DFT results

Crystal  Symmetry  System  Functional  Volume per atom [Å^3/atom]  experiment
tetragonal SrCaZnN$_2$  I4mm  -  r²SCANh  17.5  -
orthorhombic BPS$_4$  I222  -  r²SCAN+rVV10  21.7  volume = 22.15 Å³/atom (diffraction)
Mg2ZrC2  P-3m1  -  r2SCAN  13.2  -
orthorhombic Au$_3$In  Pmmn  no spin  PBE  18.9  Au3In (Pmmn): volume = 17.98 Å³/atom (diffraction)
orthorhombic Eu$_2$RhPd  Pmma  -  r2SCAN  24.3  -
rhombohedral PbZnF$_6$  R$\bar{3}$  -  r2SCAN  13.8  volume = 13.86 Å³/atom (diffraction)
hexagonal La$_3$CuSnS$_7$  P6$_3$  -  r2SCAN  23.7  -
triclinic NiGaF$_6$  P$\bar{1}$  -  r²SCANh  10.9  -
orthorhombic Cs$_2$LiScP$_2$  Ibam  -  HSEsol  28.5  -
tetragonal Ba$_2$HoTaO$_6$  I4/m  -  HSE06  14.9  -
MgV6O7  R3m  -  r²SCAN+U  10.0  -
monoclinic RbNaBe$_2$F$_6$  C2/m  -  r2SCAN  14.3  -
K2CoPdF6  P21/c  -  r²SCAN+U  14.4  -
orthorhombic LiSi$_2$BN$_4$  Pmc2$_1$  -  r2SCAN  8.3  -
tetragonal Sm$_2$Ti$_2$O$_5$S$_2$  I4/mmm  -  PBE  15.5  volume = 15.22 Å³/atom (diffraction)
monoclinic NiFeO$_3$(OH)  Pc  -  r²SCAN+rVV10  8.2  -
trigonal KInBr$_3$  P$\bar{3}$  -  r2SCAN  34.8  -
CsZnCoF6  Imma  -  r²SCAN+U  15.4  -
Ti$_2$NCl$_2$ MXene  -  -  r²SCAN+rVV10  15.1  -
Ca2InNbO6  P21/c  -  PBE  12.8  volume = 12.52 Å³/atom (diffraction)
FeMoTeO6  P21212  -  r²SCAN+U  13.4  -
tetragonal ZnGeTeO$_6$  P4$_2$nm  -  r2SCAN  10.4  -
rhombohedral NaCuV$_2$O$_6$  R$\bar{3}$  -  r2SCAN  10.6  -
orthorhombic YClF$_2$  Cmcm  -  r2SCAN  15.7  -
orthorhombic LuThPt  Cmcm  -  r2SCAN  25.3  -
hexagonal Be$_5$NiN$_3$  P$\bar{6}$m2  -  r2SCAN  7.9  -
tetragonal Cs$_2$PdCl$_4$  P4/mmm  -  HSEsol  36.3  volume = 36.76 Å³/atom (diffraction)
orthorhombic TaTc$_2$Si  Cmcm  -  r2SCAN  14.6  -
monoclinic Li$_2$Mg(CO$_3$)$_2$  C2/m  -  HSE06  9.8  -
double perovskite Sr$_2$AlTaO$_6$  Fm$\bar{3}$m  -  PBE  12.1  -
monoclinic Ca$_2$VWO$_6$  P2$_1$/c  -  r²SCAN+rVV10  11.4  -
monoclinic Fe$_2$O$_3$  C2/m  -  r²SCAN+U  11.0  Fe2O3 (R-3c): volume = 10.06 Å³/atom (diffraction)